DFT results

Within DFT (PBEsol), Ni9PdFeMn [Amm2] is found to have a theoretical density of 9.383 g/cm³, a mean nearest-neighbour distance of 2.457 Å, a unit-cell parameter a of 3.513 Å, a b-axis lattice constant of 5.000 Å, a lattice constant c of 15.02 Å and a ⟨d⟩ from the Pd site to its 12 NNs of 2.528 Å.

L12 AgAu3 [Pm-3m] was studied in DFT (PBEsol), where its E_f equals -0.05 eV/atom.

Within HSE06@PBE, NbTa3N4O4 [Cm] is found to have a calculated energy gap of 3.41 eV.

B4N3P [P-6m2] was studied in PBE+D3(BJ), where its bulk modulus equals 105 GPa.

BiLi5 [R32] was studied in LAK, where its density of electronic states g(E) within roughly 0.2 eV on either side of the Fermi level equals 0.357 states/eV per atom.

SnPbSSe [Amm2] was studied in r²SCAN+rVV10, where its direction-averaged hole mass m_h (harmonic mean) equals 0.169 mₑ.

Within DFT (PBEsol), NbTaSe8 [P422] (+2.4% equibiaxial strain in (001), other strain components zero) is found to have a density of electronic states g(E) within roughly 0.2 eV on either side of the Fermi level of 0.266 states/eV per atom, an E(ε) − E(0) of 10.32 meV/atom and a mean in-plane stress σ_∥ (positive = tensile) of 2.991 GPa.

ZrPbO3 [Pnma] (under uniaxial strain of +3% in the [010] direction, other dimensions fixed) was studied in DFT (PBE), where its calculated E_g^dir equals 2.733 eV.

Within DFT (PBEsol), TlRbO [P4/nmm] is found to have a direction-averaged hole mass m_h (harmonic mean) of 0.997 mₑ.

In the lab, Pt3Fe (Pm-3m) shows a volume of 14.42 Å³/atom (diffraction). L12 Pt3Fe [Pm-3m] was studied in MACE-MPA-0 (machine-learned potential) (remark: not the ground state), where its V/N equals 15.0 A^3/atom.

Within PBE+D3(BJ), TaMoS4 [P-3m1] (-0.8% biaxial strain in the (10-10) plane) is found to have a V/N of 17.8 A^3/atom.

Within DFT (PBEsol), TaBGe2 [P3m1] is found to have a V/N of 16.7 A^3/atom.

Within SevenNet-l3i5 (machine-learned potential), PdAs2S6 [C2/m] (remark: doubtful: it includes the strain energy of another functional's geometry) is found to have an E_f of 0.01 eV/atom.

Within DFT (r2SCAN), Sc3B5As8 [Pm] is found to have an E_f of -0.24 eV/atom.

Within PET-OMat-S (machine-learned potential), WCr7 [P2/m] is found to have an E_f of 0.06 eV/atom.

PdPtCo2 [Pmmm] (magnetic moments reversed on every other (010) plane) was studied in DFT (PBE), where its magnetic moment equals 0.00 μ_B/atom.